According to PBEsol, α-quartz-type ferric orthophosphate ((11-20)-plane biaxial strain: -1.5%, cell clamped out of plane) (remark: not the ground state) has a total magnetic moment per atom of 0.83 μB/atom.

At the r²SCAN+rVV10 level, vanadium(IV) selenide [P-3m1] (remark: not the ground state) shows a total magnetic moment per atom of 0.36 μB/atom.

At the r2SCAN level, LaCeH6 [R-3m] shows a total magnetic moment per atom of 0.13 μB/atom.

At the LDA level, FePt2Ni [Cmmm] shows a total magnetic moment per atom of 0.00 μB/atom.

At the PBE level, Mg6Ni3Cu2Zn2 [I-43m] shows a total magnetic moment per atom of 0.00 μB/atom.

According to PBEsol, CoNiO2 [P2/m] ((010) in-plane biaxial strain of -3%) has a total magnetic moment per atom of 0.00 μB/atom.

According to PBEsol, CrGaO3 [R32] ((0001)-plane biaxial strain: +2.25%, cell clamped out of plane) has a total magnetic moment per atom of 0.00 μB/atom.

At the LDA level, dicobalt boride [I4/mcm] ((001) in-plane biaxial strain of +3%) (remark: doubtful) shows a total magnetic moment per atom of 0.46 μB/atom. Experimentally, unstrained Co2B (Al2Cu type, I4/mcm) has a saturation moment per atom of 0.507 μB (bulk magnetic measurements).

At the PBE level, cubic perovskite strontium cobaltate [Pm-3m] ((001) in-plane biaxial strain of -1%) shows a total magnetic moment per atom of 0.52 μB/atom. Measurements on SrCoO3 (Pm-3m) find a net moment of 0.5 μB/atom (on a bulk sample).

At the PBE+U level, V3Mn9O16 [C2] shows a total magnetic moment per atom of 0.08 μB/atom.

At the AM05 level, HfVO4 [Cmmm] ((001) in-plane biaxial strain of -3%) shows a total magnetic moment per atom of 0.17 μB/atom.

According to PBE, Co2PdNi4 [R-3m] ((0001) in-plane biaxial strain of +1.2%) has a total magnetic moment per atom of 0.91 μB/atom.

At the AM05 level, Fe4Co3Ni [P4/mmm] shows a total magnetic moment per atom of 2.10 μB/atom.

At the PBEsol level, FePdB2 [I-4m2] shows a total magnetic moment per atom of 0.19 μB/atom.

According to LDA, NiAs-type chromium(II) telluride ((11-20)-plane biaxial strain: +2.4%, cell clamped out of plane) has a total magnetic moment per atom of 1.86 μB/atom. When unstrained CrTe (P63/mmc) is measured, the saturation moment per atom is 1.2 μB (extrapolated to 0 K).

According to PBEsol, LiAg3Ir2O6 [C2/m] (uniaxial [010] strain of -3%) has a total magnetic moment per atom of 0.00 μB/atom.